r2SCAN meta-GGA run on chalcopyrite CdSnAs2 (space group I-42d) finished: density = 5.569 g/cm³, mean distance to the nearest neighbour = 2.634 Å, lattice constant a = 6.146 Å, lattice constant c = 12.03 Å, mean distance from As to its 4 nearest neighbours = 2.643 Å [measured: density = 5.71 g/cm³ (chalcopyrite, 298 K), a = 6.093, c = 11.936 Å (chalcopyrite, 300 K)]
PBE+D3(BJ) run on Pt4TeSSe6 (space group Pm) finished: density = 9.765 g/cm³, mean distance to the nearest neighbour = 2.511 Å, lattice constant a = 6.551 Å, lattice constant b = 3.786 Å, lattice constant c = 9.693 Å, β of the conventional cell = 90.11 °
PBE+D3(BJ) run on Bi2GaSbTe6 (space group Cm) finished: density = 6.989 g/cm³, mean distance to the nearest neighbour = 2.931 Å, mean distance from Ga to its 6 nearest neighbours = 3.242 Å
GGA-PBEsol run on Sc2In2AlGaN6 (space group Cm) finished: density = 5.168 g/cm³, mean distance to the nearest neighbour = 2.011 Å, lattice constant a = 17.83 Å, lattice constant b = 3.388 Å, lattice constant c = 5.323 Å, β of the conventional cell = 90.22 °
PBE+D3(BJ) run on ordered Bi3SbSe0.5S0.5Te5 (space group P1) finished: density = 7.401 g/cm³, mean distance to the nearest neighbour = 2.977 Å, lattice constant a = 8.591 Å, lattice constant b = 8.598 Å, lattice constant c = 10.41 Å, mean distance from Se to its 3 nearest neighbours = 2.903 Å
GGA-PBEsol run on Li2La2Si3 (space group Cmcm) finished: density = 4.397 g/cm³, mean distance to the nearest neighbour = 2.688 Å, lattice constant a = 4.468 Å, lattice constant b = 18.63 Å, lattice constant c = 6.823 Å, mean distance from Si to its 3 nearest neighbours = 2.517 Å [measured: a = 4.5, b = 18.803, c = 6.896 Å (X-ray diffraction, on the paper's own axes)]
r2SCAN meta-GGA run on Li4Se3S (space group P3m1) finished: density = 3.318 g/cm³, mean distance to the nearest neighbour = 2.520 Å, lattice constant a = 4.130 Å, lattice constant c = 10.05 Å, mean distance from S to its nearest neighbour = 2.293 Å, mean distance from Se to its nearest neighbour = 2.383 Å
GGA-PBEsol run on KNaTeO3 (space group P3) finished: density = 3.800 g/cm³, mean distance to the nearest neighbour = 2.107 Å, lattice constant a = 6.027 Å, lattice constant c = 6.605 Å, mean distance from K to its 6 nearest neighbours = 2.738 Å, mean distance from Na to its 6 nearest neighbours = 2.652 Å